compound & symmetry & system & theory & result & lab value \\
\hline
monoclinic KVWO6 & Cc & - & HSEsol & theoretical E_g (direct) 4.00 eV; ρ 4.67 g/cm³; energy relative to competing phases 10 meV atom⁻¹ & - \\
trigonal MgAl2SnS5 & P-3m1 & - & DFT-HSE06 & theoretical E_g (direct) 1.87 eV; bandgap calculated with spin–orbit coupling (SOC) 1.06 eV & - \\
hexagonal Hf3AlB8 & P6/mmm & - & DFT-r2SCAN & magnetization M 0.00 Bohr magnetons per atom & - \\
rhombohedral NaPd2Te3 & R3m & - & DFT-r2SCAN & cell volume per atom 24.7 Å^3/atom & - \\
Pb6S5 & C2/m & - & r2SCAN+rVV10 & ρ 7.78 g/cm³; energy relative to competing phases 100 meV atom⁻¹; energy of cohesion 3.60 eV atom⁻¹; density of states at the Fermi energy 0.05 per eV per atom & - \\
famatinite Cu3SbS4 & - & - & DFT-r2SCAN & cell volume per atom 19.4 Å^3/atom & volume 19.49 Å³/atom (diffraction) \\
CuF2 & P42/mnm & (210) surface & DFT-r2SCAN & γ_surf 0.30 J/m^2 & - \\
trigonal YSc2N3 & P-3m1 & - & DFT-HSE06 & theoretical E_g (direct) 1.76 eV; ρ 4.94 g/cm³; energy relative to competing phases 54 meV atom⁻¹ & - \\
hexagonal Mo2SiAs & P-6m2 & - & DFT-r2SCAN & formation energy from the elements -0.29 eV atom⁻¹ & - \\
orthorhombic Zr3Zn4Al5 & Pmmm & - & DFT-r2SCAN & bulk modulus B 111 GPa & - \\
HfMoTeSe3 & P-3m1 & temperature: 300, bands: hse06 & Boltzmann transport at a constant relaxation time (r2SCAN's bands fitted to HSE06's, with spin-orbit coupling) & S (undoped, T = 300 K) -67 uV/K & - \\
LiBO2 & I-42d & - & DFT-HSE06 & magnetization M 0.00 Bohr magnetons per atom & - \\
cubic Mg6GeN2Se & Fm-3m & - & DFT-r2SCAN & bulk modulus B 90 GPa & - \\
orthorhombic Sn(OH)N & Cmc2_1 & - & HSE06+D3 & formation energy from the elements -0.61 eV atom⁻¹ & - \\
GdB2 & P6/mmm & - & DFT-r2SCAN & cell volume per atom 12.4 Å^3/atom & - \\
cubic MgAgAs & F-43m & - & DFT-PBEsol & magnetization M 0.00 Bohr magnetons per atom & - \\
orthorhombic ordered NaCd0.5Zn0.5P & Pmma & temperature: 300 & Boltzmann equation in PET-MAD, on a structure that the potential relaxed and DFT didn't & average lattice thermal conductivity at room temperature from the Boltzmann transport equation with a machine-learned potential 1.00 W m⁻¹ K⁻¹; BTE-calculated κ_latt in the direction of easiest heat flow at room temperature (ML interatomic potential) 1.33 W m⁻¹ K⁻¹; MLIP-BTE phonon thermal conductivity at room temperature, minimised over all directions 0.54 W m⁻¹ K⁻¹; MLIP-based Boltzmann-transport lattice thermal conductivity anisotropy (highest/lowest direction) at room temperature 2.47; κ_L,avg (300 K, isotopically pure, BTE, MLIP) 1.01 W m⁻¹ K⁻¹; average phonon linewidth as a percentage of frequency at room temperature from a BTE calculation with a machine learning potential (MLP) 7.75 % & - \\
tetragonal Li2AlBS4 & I-4 & - & DFT-r2SCAN & ρ 2.15 g/cm³; energy relative to competing phases 28 meV atom⁻¹; energy of cohesion 4.26 eV atom⁻¹ & - \\
tetragonal ordered MgSe0.5S0.5 & P4/mmm & - & r2SCAN+rVV10 & magnetization M 0.00 Bohr magnetons per atom & - \\
orthorhombic BiAsSe3 (100) & Pnma & - & r2SCAN+rVV10 & ionization potential 5.38 eV & - \\
monoclinic MgCo2O4 (magnesium cobaltite) & P2/m & - & DFT-r2SCAN & lattice contribution to the thermal conductivity at room temperature, maximized over direction (Boltzmann equation, r2SCAN functional) 47.10 W m⁻¹ K⁻¹; ratio of lattice thermal conductivity to coefficient of linear thermal expansion at room temperature (r2SCAN) 4.33 MW/m & - \\
rhombohedral SrHf3C2N2 & R-3m & - & r2SCAN, with independent particles & extinction coefficient k of the film at 193 nm 1.35; n_film(193 nm) 2.39 & - \\
rhombohedral In4C6Te5 & R3m & - & r2SCAN+rVV10 & ρ 5.23 g/cm³; energy relative to competing phases 22 meV atom⁻¹; energy of cohesion 4.86 eV atom⁻¹ & - \\
tetragonal LiLuMg18Se16S4 (001) & P4/mmm & - & r2SCAN+rVV10 & γ_surf 0.52 J/m^2 & - \\